First-principles data

Crystal  Symmetry  System  measured  Functional  Result
BaSn  Cmcm  -  volume = 38.53 Å³/atom (diffraction)  LDA  V/N 37.0 Å^3/atom
KO<sub>3</sub>Br  R3m, #160  +1.2% (0001) biaxial strain  unstrained KO3Br (R3m): volume = 16.95 Å³/atom (diffraction)  r2SCAN  V/N 16.9 Å^3/atom
wurtzite cadmium sulphide  P6<sub>3</sub>mc, #186  -  volume = 25.12 Å³/atom (diffraction)  PBE+D3(BJ)  V/N 25.0 Å^3/atom
ZrTi<sub>2</sub>TaN<sub>4</sub> (zirconium titanium tantalum nitride)  P4mm, #99  -  -  PBE  mean density of states in a window of roughly ±0.2 eV centred on E<sub>F</sub> 0.416 states/eV per atom